Simulation summary

## ZrMoSi (zirconium molybdenum silicide) in Pnma
r²SCAN+rVV10 results
volume: 16.8 Å³ per atom

## A15 Zr3Au in Pm-3n
EAM (force field) results
volume: 23.0 Å³ per atom
experiment: volume 20.64 Å³/atom (diffraction)